Computed values

coloradoite (HgTe)
functional: DFT (LDA)
longitudinal wave velocity of the polycrystalline aggregate: 2.871 km s⁻¹
shear sound speed (polycrystalline): 1.351 km s⁻¹
θ_D from the mean sound velocity: 140.9 K
experiment: longitudinal speed of sound = 2.76 km/s (298 K), Debye temperature = 141 K (from elastic constants, from ultrasonic elastic constants)

cubic Na3SbSe4
functional: PET-OMAD-S (machine-learned potential)
longitudinal wave velocity of the polycrystalline aggregate: 2.699 km s⁻¹
shear sound speed (polycrystalline): 1.295 km s⁻¹
θ_D from the mean sound velocity: 147.5 K

Cu3Au-type SnPd3
functional: DFT-PBE
longitudinal wave velocity of the polycrystalline aggregate: 4.525 km s⁻¹
shear sound speed (polycrystalline): 2.271 km s⁻¹
θ_D from the mean sound velocity: 298.0 K

rock-salt InN in Fm-3m
functional: DFT-PBE
longitudinal wave velocity of the polycrystalline aggregate: 5.921 km s⁻¹
shear sound speed (polycrystalline): 3.409 km s⁻¹
θ_D from the mean sound velocity: 479.9 K
experiment: InN (P63mc): Debye temperature = 660 K (calorimetric, fit over narrow temperature range, heat capacity Debye fit)

BaPbNb2O6 in Fm-3m
functional: MACE-MPA-0 (machine-learned potential)
longitudinal wave velocity of the polycrystalline aggregate: 5.748 km s⁻¹
shear sound speed (polycrystalline): 2.776 km s⁻¹
θ_D from the mean sound velocity: 383.7 K

FeTiSr2O6 in Fm-3m, lattice parameters set to Sr2RuFeO6 values
functional: DFT-PBEsol
remark: doubtful
longitudinal wave velocity of the polycrystalline aggregate: 7.325 km s⁻¹
shear sound speed (polycrystalline): 4.336 km s⁻¹
θ_D from the mean sound velocity: 632.1 K

MnFe in Pm-3m
functional: MEAM (force field)
longitudinal wave velocity of the polycrystalline aggregate: 5.742 km s⁻¹
shear sound speed (polycrystalline): 3.090 km s⁻¹
θ_D from the mean sound velocity: 448.4 K

YP in Fm-3m
functional: CHGNet 0.3.0 (machine-learned potential)
longitudinal wave velocity of the polycrystalline aggregate: 5.276 km s⁻¹
shear sound speed (polycrystalline): 2.362 km s⁻¹
θ_D from the mean sound velocity: 279.5 K

CuAu-I ordered InGaAs2 in P-4m2
functional: DFT-PBE
remark: doubtful: the run may have ended in a false, metastable or unconverged electronic or spin state
longitudinal wave velocity of the polycrystalline aggregate: 4.205 km s⁻¹
shear sound speed (polycrystalline): 2.355 km s⁻¹
θ_D from the mean sound velocity: 261.3 K

cubic ScN
functional: DFT (LDA)
longitudinal wave velocity of the polycrystalline aggregate: 9.975 km s⁻¹
shear sound speed (polycrystalline): 6.170 km s⁻¹
θ_D from the mean sound velocity: 914.4 K
experiment: Debye temperature = 721 K

Cd2KRbF6 in Fm-3m
functional: SevenNet-l3i5 (machine-learned potential)
longitudinal wave velocity of the polycrystalline aggregate: 4.511 km s⁻¹
shear sound speed (polycrystalline): 2.328 km s⁻¹
θ_D from the mean sound velocity: 295.8 K

AlIr in Pm-3m, lattice parameters set to NiAl values
functional: PET-OMAD-S (machine-learned potential)
longitudinal wave velocity of the polycrystalline aggregate: 6.624 km s⁻¹
shear sound speed (polycrystalline): 3.508 km s⁻¹
θ_D from the mean sound velocity: 513.7 K

rock-salt ScAs
functional: MACE-MPA-0 (machine-learned potential)
longitudinal wave velocity of the polycrystalline aggregate: 5.732 km s⁻¹
shear sound speed (polycrystalline): 3.414 km s⁻¹
θ_D from the mean sound velocity: 409.8 K

face-centered cubic Al
functional: EAM (force field)
longitudinal wave velocity of the polycrystalline aggregate: 6.651 km s⁻¹
shear sound speed (polycrystalline): 3.346 km s⁻¹
θ_D from the mean sound velocity: 437.8 K
experiment: longitudinal speed of sound = 6320 m/s (acoustic wave velocities), transverse speed of sound = 3.04 km/s (298 K), Debye temperature = 398 K (representative value)

rock-salt SiC
functional: GFN1-xTB (tight binding)
longitudinal wave velocity of the polycrystalline aggregate: 11.90 km s⁻¹
shear sound speed (polycrystalline): 7.508 km s⁻¹
θ_D from the mean sound velocity: 1172 K
experiment: SiC (phase not stated): longitudinal speed of sound = 13.06 km/s, transverse speed of sound = 7220 m/s, or 7.22 km/s (ceramic, sintered plate, average of nine points, ultrasonic pulse-echo), Debye temperature = 1200 K (298 K)

rock-salt LaP
functional: DFT-PBEsol
longitudinal wave velocity of the polycrystalline aggregate: 5.149 km s⁻¹
shear sound speed (polycrystalline): 2.969 km s⁻¹
θ_D from the mean sound velocity: 328.4 K

antiperovskite PbCa3O
functional: DFT-PBE
remark: doubtful
longitudinal wave velocity of the polycrystalline aggregate: 4.619 km s⁻¹
shear sound speed (polycrystalline): 2.869 km s⁻¹
θ_D from the mean sound velocity: 328.0 K

rock-salt NaF
functional: PET-OMAD-S (machine-learned potential)
longitudinal wave velocity of the polycrystalline aggregate: 5.621 km s⁻¹
shear sound speed (polycrystalline): 3.356 km s⁻¹
θ_D from the mean sound velocity: 475.9 K
experiment: longitudinal speed of sound = 5.666 km/s (isotropic speed), transverse speed of sound = 3.34 km/s (rock salt, polycrystal), Debye temperature = 474.5 K (rock salt, from elastic constants)

rock-salt KCl in Fm-3m
functional: PET-OMAD-S (machine-learned potential)
longitudinal wave velocity of the polycrystalline aggregate: 3.899 km s⁻¹
shear sound speed (polycrystalline): 2.194 km s⁻¹
θ_D from the mean sound velocity: 232.9 K
experiment: longitudinal speed of sound = 3.88 km/s (sylvite), transverse speed of sound = 2.187 km/s (rock salt, 295 K, Hill average from single-crystal elastic constants, ultrasonic pulse), Debye temperature = 230 K (sylvite)

rock-salt GeSe in Fm-3m
functional: CHGNet 0.3.0 (machine-learned potential)
longitudinal wave velocity of the polycrystalline aggregate: 3.376 km s⁻¹
shear sound speed (polycrystalline): 1.628 km s⁻¹
θ_D from the mean sound velocity: 192.4 K

CoAl3 in Pm-3m
functional: EAM (force field)
longitudinal wave velocity of the polycrystalline aggregate: 5.539 km s⁻¹
shear sound speed (polycrystalline): 2.879 km s⁻¹
θ_D from the mean sound velocity: 394.6 K

Cu4YLi in F-43m
functional: MACE-MPA-0 (machine-learned potential)
longitudinal wave velocity of the polycrystalline aggregate: 4.290 km s⁻¹
shear sound speed (polycrystalline): 2.231 km s⁻¹
θ_D from the mean sound velocity: 297.6 K

Au3Y in Pm-3m
functional: PET-OMat-S (machine-learned potential)
longitudinal wave velocity of the polycrystalline aggregate: 3.042 km s⁻¹
shear sound speed (polycrystalline): 0.900 km s⁻¹
θ_D from the mean sound velocity: 111.2 K

ScY3P4 in Pm-3m
functional: DFT-r2SCAN
longitudinal wave velocity of the polycrystalline aggregate: 6.578 km s⁻¹
shear sound speed (polycrystalline): 3.966 km s⁻¹
θ_D from the mean sound velocity: 466.1 K